Computed values

Within CHGNet 0.3.0 (machine-learned potential), Ca2GaO6V in P21/c, No. 14 is found to have a volume of 11 Å³/atom.

Within SevenNet-0 (machine-learned potential), Ga2GeO7Si in Cm, No. 8 is found to have a volume of 12 Å³/atom.

Measurements on unstrained Ba3SrTa2O9 (P63/mmc) find a volume of 16.34 Å³/atom (diffraction). Within DFT (PBEsol), Ba3SrTa2O9 in P63/mmc (-2.4% biaxial strain in the (10-10) plane) is found to have a volume of 16 Å³/atom.

Within PET-OMAD-S (machine-learned potential), ordered Ta0.5Nb0.5W in C2/c, No. 15 is found to have a volume of 17 Å³/atom.